Simulation summary

With HSE06@PBE, we obtain for the (11-20) surface of CsNaCl2 (R-3m) (4.4 Å film) an electron affinity of 1.2 eV.

Calculations on a (100)-oriented surface of tetragonal Ge2LaPd2 (No. 139) (4.3 Å slab) with PBEsol yield a density of states within about 0.2 eV of the Fermi level of 0.833 states/eV per atom.

With PBEsol, we obtain for a (11-20)-oriented surface of trigonal Cd2HgS2Se (No. 156) (6.3 Å slab) a mean distance to the nearest neighbour of 2.501 Å, a distance between the film's outermost nuclei of 4.798 Å and a shortest distance between two atoms of 2.451 Å.

Calculations on AlAs (aluminum arsenide) with PBE0 yield a calculated widest gap near the Fermi level of 2.789 eV and a calculated gap between filled and empty levels of 2.789 eV. In experiments on it, the band gap is 2.17 eV (298 K).

With PBEsol, we obtain for oxygen-site fluorine in ReO3-type tungsten(VI) oxide (1 in every 24 substituted) a lattice constant a of 3.813 Å, a mean distance from the doped site to its 2 nearest neighbours of 1.999 Å and a change in volume per atom of 0.337 %.

Calculations on cubic ordered CdTe0.75S0.25 (No. 215) with MACE-MPA-0+D3(BJ) (machine-learned potential) yield an energy of mixing from CdS and CdTe in the F-43m structure of 17.60 meV/atom.

With PBE, we obtain for CdMnTe2 (P-3m1) (remark: not the ground state) a lattice constant a of 4.241 Å, a lattice constant c of 6.890 Å, a density of 6.538 g/cm³, a mean distance to the nearest neighbour of 2.958 Å and a shortest distance between two atoms of 2.920 Å.

With HSE06, we obtain for the (010) surface of ThTi2O6 (C2/m) (7.6 Å film) a calculated band gap of 4.8 eV.

Calculations on silicon-site silver in cubic HfSiO4 (hafnium orthosilicate) (No. 216) (1 in every 4 substituted) with PBE yield a net spin moment of the cell of 1 μB and a largest spin moment on one atom of 0.124 μB.

Calculations on hexagonal AgS3Ti3 (No. 194) with LDA yield a volume of 18 Å³/atom.

Calculations on the (11-20) surface of CdMgTe2 (P3m1) (7.0 Å film) with HSE06@PBE yield an ionization energy of 6.1 eV.

With rev-vdW-DF2, we obtain for a sheet of trigonal SeTeW (No. 164) (thickness of 2 layers) a mean distance to the nearest neighbour of 2.615 Å, a height between the outermost atoms of 10.48 Å and a mean spacing of the layers of 7.047 Å.

Calculations on sulfur-site chlorine (site 3 of 3) in trigonal Hf3S3Se7Zr2 (No. 156) (1 in every 9 substituted) with SevenNet-l3i5+D3(BJ) (machine-learned potential) yield a substitution energy of -0.3 eV.

Calculations on a (110)-oriented surface of orthorhombic CSi2 (No. 74) (11.3 Å slab) with PBEsol yield a mean distance to the nearest neighbour of 1.798 Å, a distance between the film's outermost nuclei of 10.98 Å and a shortest distance between two atoms of 1.503 Å.

Calculations on orthorhombic Cd3N4W (No. 31) with HSE06@PBE yield a calculated band gap of 2.1 eV.

With PBEsol, we obtain for a neutral vacancy on the tellurium sublattice in rhombohedral ordered HgSe0.5Te0.5 (No. 160) (cell size N_atoms = 28) a mean outward shift of the defect site's first shell of neighbours of -0.439 Å and a largest shift of a host atom of 0.858 Å.

With HSE06@PBE, we obtain for a (11-20)-oriented surface of trigonal ordered In0.5Ga0.5N (No. 156) (10.1 Å slab) a calculated band gap of 1.6 eV. Experimentally, In0.5Ga0.5N (alloy, wurtzite, P63mc) has a band gap of 1.75 eV (film, 295 K, optical absorption).

With PBE, we obtain for the (001) surface of TaGe2 (Fddd) (8.9 Å film) a work function of 4.3 eV.

Calculations on the (11-20) surface of MgZn3O4 (R3m) (6.5 Å film) with HSEsol yield an electron affinity of 3.7 eV.

With PBE, we obtain for a (0001)-oriented surface of rh-indium(III) oxide (9.8 Å slab) a mean distance to the nearest neighbour of 2.105 Å, a distance between the film's outermost nuclei of 7.580 Å and a shortest distance between two atoms of 2.012 Å.

Calculations on a (11-20)-oriented surface of trigonal Ge2Pb3Si (No. 156) (9.0 Å slab) with PET-OMAD-S (machine-learned potential) yield a surface energy of 0.6 J/m2.

Calculations on monoclinic GaN4ScY2 (No. 8) with PBEsol yield a volume of 13 Å³/atom.

With PBEsol, we obtain for a (110)-oriented surface of zinc blende aluminum nitride (13.9 Å slab) an ionization energy of 5.7 eV. In experiments on AlN (P63mc), the ionisation energy is 9.5 eV (air-exposed epitaxial film, unchanged after sputter and anneal, synchrotron ARUPS).

With PBEsol, we obtain for neutral antisite cobalt on the cerium sublattice in tetragonal CeCo2Si2 (No. 139) (cell size N_atoms = 25) a density of states within about 0.4 eV of the Fermi level of 1.191 states/eV per atom.

Calculations on the (110) surface of CdO (F-43m) (5.4 Å film) with PBEsol yield an ionization energy of 5.6 eV.

Calculations on a (001)-oriented surface of tetragonal scheelite BVO (No. 88) (5.8 Å slab) with HSE03 yield an ionization energy of 8.0 eV.

With HSE06, we obtain for orthorhombic ordered Mg0.4Zn0.6O (No. 44) a calculated widest gap near the Fermi level of 3.134 eV and a calculated gap between filled and empty levels of 3.134 eV. Experimentally, Mg0.4Zn0.6O (alloy, wurtzite, P63mc) has an optical gap of 4.35 eV (film, 298 K, direct-gap plot, excitonic edge, barrier layer, optical transmittance).

Calculations on rhombohedral Al2InN3 (No. 146) with PET-OMAD-S+D3(BJ) (machine-learned potential) yield a volume of 12 Å³/atom.

Calculations on In5GaSe4S2 (Cm) with rev-vdW-DF2 yield a calculated band gap of 0.3 eV.

With PBE+D3(BJ), we obtain for a sheet of monoclinic SSeW (No. 8) (thickness 1 layer) a mean distance to the nearest neighbour of 2.450 Å, a height between the outermost atoms of 3.405 Å, a lattice constant a of 3.222 Å and a lattice constant b of 5.572 Å.

Calculations on orthorhombic Al2PtTa (No. 26) with PBEsol yield a density of states within about 0.2 eV of the Fermi level of 0.502 states/eV per atom.

Calculations on a sheet of 3R-WS2 (R3m) (2 layers) with HSE06 (remark: doubtful) yield an ionization energy of 5.6 eV. Measurements on WS2 (R3m) find an ionisation energy of 5.74 eV (film, 1 layer).